DFT results

At the PBEsol+DMFT level, Hf2Mo (Cmcm) (on the lattice of Ta2Mo) shows a largest long-lived d-shell local moment in the paramagnetic state of 0.141 Bohr magnetons, a largest instantaneous d-shell magnetic moment of 1.706 Bohr magnetons and a quasiparticle mass enhancement factor m*/m$_b$ of 1.058.
According to r2SCAN, CoCrNi$_3$ (Cm, #8) (remark: doubtful: the cells may be in different spin or electronic states, so their differences needn't come from the stated change) has an enthalpy of formation of 0.1 eV atom⁻¹.
According to HISS+SOC, AsCa$_2$I$_2$Mg$_2$P (P2/m, #10) has an average volume per atom of 28 Å³/atom.
According to PBEsol, AgCuSb (F-43m, #216) (remark: without LO-TO splitting) has a maximum zone-center phonon frequency (no LO-TO splitting) of 184 cm-1.
According to PBEsol, CrS$_4$Sc$_2$ (C2/m, #12) has an enthalpy of formation of -1.5 eV atom⁻¹.
At the PBEsol level, Au$_3$Li (Pm-3m, #221) shows an enthalpy of formation of -0.4 eV atom⁻¹.
At the HSE06 level, Mo$_2$Si$_3$Ti (Amm2, #38) shows a mean density of states in a window of roughly ±0.2 eV centred on E$_F$ of 0.082 states/eV per atom.
At the optB88-vdW level, Al$_4$HfNi$_5$ (P4/mmm, #123) shows an average volume per atom of 13 Å³/atom.
According to SCAN+rVV10, Cl$_2$Cs$_3$N$_6$Rb (P4, #75) has an average volume per atom of 24 Å³/atom.
At the LDA level, 2H-Te$_2$V shows a wavenumber of the lowest-lying optical phonon at the Brillouin zone centre (negative if imaginary) of 23.79 cm-1.
According to PET-OMat-S+D3(BJ) (machine-learned potential), Cl$_2$GaI (C2/m, #12) has an average volume per atom of 34 Å³/atom.
According to PBEsol, AgGaSc (P-6m2, #187) has a wavenumber of the lowest-lying optical phonon at the Brillouin zone centre (negative if imaginary) of 94.25 cm-1.
According to LDA, Cs$_2$H$_4$Pd (P4$_2$/mnm, #136) (+3.6% strain along [001], no Poisson relaxation) has a calculated minimum direct band gap of 2.882 eV.
According to HSE06, GeNi$_2$O$_4$ (Fd-3m, #227) (under biaxial strain of -1% in the (001) plane) has a largest atomic spin magnetic moment of 1.736 Bohr magnetons, an energy relative to the unstrained structure of 2.072 meV per atom and a direction-averaged in-plane stress σ$_{ip}$ (positive for tension) of -3.379 GPa. Experimentally, unstrained GeNi2O4 (spinel, Fd-3m) has an ordered moment of 2.2 μB (for Ni, neutron diffraction).
According to r2SCAN, MgHfAs2 (R-3m) has an average volume per atom of 21 Å³/atom.
At the SevenNet-0 (machine-learned potential) level, BaGa$_2$GeZn (I-4m2, #119) shows an average volume per atom of 23 Å³/atom.
At the MACE-MPA-0 (machine-learned potential) level, Al$_3$Hf$_2$MnTi (P6mm, #183) (remark: without LO-TO splitting) shows a maximum zone-center phonon frequency (no LO-TO splitting) of 385 cm-1.
At the r²SCAN0 level, SSe$_3$TeZn$_5$ (Cm, #8) (under biaxial strain of +1% in the (001) plane) shows a calculated band-gap energy of 3.0 eV.
At the LDA level, L21 InPd$_2$Zr shows a mean density of states in a window of roughly ±0.2 eV centred on E$_F$ of 0.664 states/eV per atom and a mean carrier speed at the Fermi energy of 3.917 10⁵ m/s.
At the PBEsol level, anatase O$_2$Ti (uniaxial strain ε = +0.5% along [110]) shows a wavenumber of the lowest-lying optical phonon at the Brillouin zone centre (negative if imaginary) of 131.3 cm-1, a lattice thermal conductivity (κ$_{xx}$ + κ$_{yy}$ + κ$_{zz}$)/3 at 300 K of 9.322 W m-1 K-1, a lattice contribution to the thermal conductivity normal to the c axis at 300 K of 11.32 W m-1 K-1, a lattice thermal conductivity κ$_L$ along c at 300 K of 5.332 W m-1 K-1 and an average κ$_L$ at 300 K (isotopically pure) of 9.350 W m-1 K-1. Experiment gives O2Ti (I41/amd) a thermal conductivity of 13.9 W/(m K) (film, 345 nm, in the basal plane, 295 K, beam-offset time-domain thermoreflectance) and a thermal conductivity of 4.3 W/(m K) (film, 345 nm, along c, 295 K, time-domain thermoreflectance). Experiment gives O2Ti (anatase, I41/amd) a thermal conductivity of 5.7 W/(m K) (300 nm polycrystalline sputtered film, through-thickness, electrical conductivity below 3 S/m, pulsed light heating thermoreflectance).
According to PBEsol, rock-salt MgO (+1.5% strain along [111], no Poisson relaxation) has an energy relative to the unstrained structure of 2.232 meV per atom and a σ (uniaxial, tension positive) of 5.148 GPa.
At the HSE12 level, Cu2Sb-type MnAlGe (P4/nmm) (+2% biaxial strain in the (110) plane, other dimensions held) shows a mean density of states in a window of roughly ±0.2 eV centred on E$_F$ of 0.285 states/eV per atom, a near-E$_F$ spin polarization of -7.64 % and a largest atomic spin magnetic moment of 4.202 Bohr magnetons. When unstrained MnAlGe (P4/nmm) is measured, the ordered moment is 1.4 μB (powder, for Mn, neutron diffraction).
At the PET-MAD-S 1.6 (machine-learned potential) level, AgAlSSe$_3$Zn$_2$ (Cm, #8) shows an isotropic shear modulus μ (Hill approximation) of 23.38 GPa, a Hill Young's modulus E$_H$ of 62.10 GPa, an ω$_{max}$(Γ) of the simulation cell of 406.1 cm-1, a mixing energy relative to AgZn$_2$AlSe$_4$ and AgZn$_2$AlS$_4$ in the I-42m structure of 4.603 meV per atom, a Poisson's ratio (Voigt–Reuss–Hill average) of 0.328 and a speed of sound (longitudinal, polycrystalline) of 4.332 km/s.
According to MS-B86bl, BiBrCaS$_2$ (C2/m, #12) has an enthalpy of formation of -1.2 eV atom⁻¹.